Formula & Symmetry & System & Method & Remark & Result & experiment \\
\hline
orthorhombic ordered Zr$_{0.5}$Ti$_{0.5}$Si & #38 & - & DFT-HSE06 & - & computed electronic band gap 0.0 eV & - \\
rhombohedral ScSbNi$_2$O$_6$ & #146 & biaxially strained by -1% in the (11$\bar{2}$0) plane & EV93 & not the ground state & largest local spin magnetic moment μ$_{spin}$ 1.605 μB & unstrained ScSbNi2O6 (R3): ordered moment = 1.72 μB (for Ni, 4 K, neutron powder diffraction) \\
ZnY3N & Pmmm & - & optPBE-vdW & - & ΔH$_f$ -0.8 eV per atom & - \\
cubic Au$_3$Cu & #221 & uniaxial strain ε = -3% along [111] & LDA (VWN) & doubtful & density of states within about 0.2 eV of the Fermi energy 0.298 states/eV per atom; average Fermi velocity 8.751 10⁵ m/s & - \\